Compound & Space group & System & observed & Functional & Remark & Result \\
\hline
EuGeS₃ & P1̄, No. 2 & - & - & PBE+U & - & formation energy -1.37 eV per atom \\
IrNiGe & Pmn2₁, No. 31 & - & - & PET-OMat-S (machine-learned potential) & - & bulk modulus 197 GPa \\
WTiO4 & Cmmm & at 6 GPa & - & optB88-vdW & - & density of states within about 0.2 eV of the Fermi level 0.619 states/eV per atom \\
EuMg₂Bi₂ & P3̄m1, No. 164 & - & volume 30.90 Å³/atom (173 K, diffraction) & MACE-MPA-0 (machine-learned potential) & - & volume 31.5 Å³ per atom \\
InAl₂N₃ & Immm, No. 71 & - & - & r2SCAN & doubtful & hole mass (harmonic mean over directions) 0.714 m_e \\
Mg₂GaAl₃O₈ & C2/m, No. 12 & - & - & PBEsol+D3 & - & electron effective mass 0.33 electron masses \\
CoSe & P63/mmc & -3.6% uniaxial strain along [0001] & - & r2SCAN & - & lowest optical phonon at the zone centre (negative if imaginary) 84.43 cm⁻¹ \\
In2Al3N5 & R-3m & +2.4% biaxial strain in the (0001) plane & - & r2SCAN & - & calculated band gap 2.52 eV \\
Cs₂LiSbI₆ & Fm3̄m, No. 225 & - & - & WC & - & calculated smallest direct gap 1.984 eV \\
Zn₂STe & P3m1, No. 156 & P3m1 order with 38% unlike pairs & ZnS0.5Te0.5 (alloy): band gap 2.36 eV & LDA & - & calculated band gap 0.15 eV \\
PdTe2 & P-3m1 & -1% biaxial strain in the (0001) plane & unstrained PdTe2 (P-3m1): volume 23.90 Å³/atom (113 K, diffraction) & r2SCAN & - & volume 24.9 Å³ per atom \\
Hf₃CrC₂N₂ & P4mm, No. 99 & - & - & MACE-MPA-0 (machine-learned potential) & - & volume 11.5 Å³ per atom \\
CdZn₅O₆ & P3m1, No. 156 & -1.5% biaxial strain in the (0001) plane, other dimensions held & - & PET-OMat-S (machine-learned potential) & - & energy relative to the unstrained cell 5.002 meV/atom; mean in-plane stress, positive in tension -4.167 GPa \\
β-tin-type indium monoantimonide & I4̄m2, No. 119 & +1.6% biaxial strain in the (001) plane & unstrained InSb (F-43m): volume 33.85 Å³/atom (diffraction) & PET-MAD-S 1.6 (machine-learned potential) & - & volume 28.1 Å³ per atom \\
YSi₂TaO₈ & I4̄m2, No. 119 & - & - & PBEsol & - & electron effective mass 1.72 electron masses \\
PtFe & R3̄m, No. 166 & -3% biaxial strain in the (0001) plane & - & MEAM (force field) & not the ground state & energy relative to the unstrained cell 31.14 meV/atom; mean in-plane stress, positive in tension -13.08 GPa \\
Sr₃CaPtO₆ & R3̄c, No. 167 & - & - & HSE06@PBE & - & calculated band gap 3.99 eV \\
GaAl2B2N5 & Cm & +2% uniaxial strain along [001], other dimensions held & - & PBEsol & - & electron effective mass 0.41 electron masses \\
TiNbCGe & R3m, No. 160 & - & - & MS2 & - & density of states within about 0.2 eV of the Fermi level 0.557 states/eV per atom; mean Fermi velocity 4.428 10⁵ m/s \\
AuCu₂I₃ & P3m1, No. 156 & +2.4% uniaxial strain along [11-20] & - & r²SCANh & - & calculated smallest direct gap 1.639 eV \\
hexagonal Ag2O & P-3m1 & +3% biaxial strain in the (0001) plane & - & PET-MAD-S 1.6 (machine-learned potential) & - & lowest optical phonon at the zone centre (negative if imaginary) 122.1 cm⁻¹ \\
rock-salt silver monobromide & Fm3̄m, No. 225 & - & volume 24.04 Å³/atom (diffraction) & GFN1-xTB (tight binding) & - & volume 25.1 Å³ per atom \\
SrRuO3 & I4/mcm & - & SrRuO3 (Pnma): ordered moment 1.4 μB (for Ru, neutron powder diffraction) & r2SCAN & - & density of states within about 0.2 eV of the Fermi level 0.250 states/eV per atom; spin polarisation near the Fermi level -85.84 %; largest spin moment on one atom 1.431 μB \\
Bi₄O₄TeSe & Cmmm, No. 65 & - & - & HSE06@PBE & - & calculated smallest direct gap 1.659 eV \\
Cd₃ZnS₄ & P4̄3m, No. 215 & -0.5% biaxial strain in the (001) plane & - & Stillinger-Weber (force field) & without LO-TO splitting & highest zone-center phonon 420 cm⁻¹ \\
CdHgBr₂I₂ & P4̄m2, No. 115 & - & - & B3LYP & - & calculated band gap 2.46 eV \\
RuGe & Pm3̄m, No. 221 & on the lattice of RuSi & - & LDA & - & shear modulus (Hill average) 129.0 GPa; Young's modulus (Hill average) 346.8 GPa; elastic constant C11 628.1 GPa; elastic constant C12 242.3 GPa; elastic constant C44 98.00 GPa; Poisson's ratio (Hill average) 0.344 \\
ZrTiS₄ & P3̄m1, No. 164 & +5.4% shear strain between [0001] and [1-100] & - & optB88-vdW & - & lowest optical phonon at the zone centre (negative if imaginary) -73.30 cm⁻¹ \\
TaNbCo6 & P4/mmm & - & - & MACE-MPA-0 (machine-learned potential) & - & shear modulus (Hill average) 113.6 GPa; Young's modulus (Hill average) 294.0 GPa; elastic constant C11 337.1 GPa; elastic constant C12 185.0 GPa; elastic constant C13 186.6 GPa; elastic constant C33 349.0 GPa \\
MnFeSb & P6̄2m, No. 189 & - & - & AM05 & doubtful: it includes the strain energy of another functional's geometry & formation energy 0.26 eV per atom \\
HfZrTiN3 & Imm2 & -1.5% biaxial strain in the (001) plane & - & rev-vdW-DF2 & - & density of states within about 0.2 eV of the Fermi level 0.378 states/eV per atom; energy relative to the unstrained cell 8.277 meV/atom; mean in-plane stress, positive in tension -8.177 GPa \\
CsCl-type MgPd & Pm-3m & - & - & r2SCAN & - & formation energy -0.72 eV per atom \\